{"formula": "GaAl2PAs2", "sg": "Imm2, orthorhombic", "case": "(010) facet, 12.0 Å thick film", "xc": "HSE06", "calculated Eg [eV]": 1.8}
{"formula": "rhombohedral LiNbO3", "sg": "R3c, rhombohedral", "expt.": "optical gap 3.68 eV (direct, stoichiometric composition)", "xc": "HSE06@PBE", "calculated Eg [eV]": 5.5}
{"formula": "indium aluminum selenide In3AlSe4", "sg": "P3m1, trigonal", "xc": "B3LYP", "calculated Eg [eV]": 1.9}
{"formula": "rhombohedral BN", "case": "isolated sheet, 4L", "expt.": "BN (R3m): optical gap 6.15 eV (film, 1 layer, 4 K, deep-UV reflectance contrast)", "xc": "rev-vdW-DF2", "calculated Eg [eV]": 4.0}